Calculated properties

LDA run on Cr2Tl (I4/mmm) finished: average DOS within approximately ±0.2 eV of the Fermi level = 0.939 states/eV per atom, mean Fermi velocity ⟨v_F⟩ = 2.927 10⁵ m/s
PBE run on tetragonal tungsten silicide (I4/mmm, No. 139) finished: average volume per atom = 13.7 Å³/atom; vs observed: volume = 13.48 Å³/atom (diffraction)
HSE06@PBE run on WSe₂ (tungsten(IV) selenide), freestanding sheet, on the lattice of WS2 finished: ionization potential (IP) = 5.16 eV
LDA run on AuCuCd2Pb2 (F222) finished: calculated energy band gap = 0.00 eV
LDA run on Al₂ScYN₄ (Cm, No. 8) finished: directional harmonic mean hole mass ⟨1/m_h*⟩⁻¹ = 0.502 mₑ
HSE06@PBE run on HfZrSe4, sheet, +2% biaxial strain in its plane finished: conduction band minimum below the vacuum level = 4.64 eV
PBEsol run on KNbO3 (Pm-3m), at 6 GPa finished: Γ-point frequency of the computational cell's topmost phonon branch = 923.8 cm⁻¹
PET-MAD-S 1.6 (machine-learned potential) run on Al₂GaYN₄ (P-42m, No. 111), +1.8% shear strain between [110] and [001] finished: strain energy E_s = 1.250 meV/atom, shear stress component = 1.727 GPa
PET-OMat-S (machine-learned potential) run on AlZrB₄ (Pmmm, No. 47) finished: G_VRH = 126.6 GPa, modulus of elasticity (Hill average) = 309.9 GPa
PBEsol run on vacancy-ordered double perovskite cesium hexaiodoplatinate(IV), -2.4% biaxial strain in the (001) plane (remark: doubtful: the gap is so narrow that the bands may be crossed or inverted) finished: calculated energy band gap = 0.13 eV; vs observed: unstrained Cs2PtI6 (Fm-3m): optical gap = 1.3 eV (powder, UV-vis-NIR with integrating sphere)
PBEsol run on TiTaW2Mo4 (P4/mmm), +0.75% biaxial strain in the (001) plane finished: average DOS within approximately ±0.2 eV of the Fermi level = 0.579 states/eV per atom, strain energy E_s = 2.390 meV/atom, average in-plane stress (tensile positive) = 3.659 GPa
PBEsol run on MoCo3 (Pm-3m) finished: total magnetic moment per atom = 0.13 μB per atom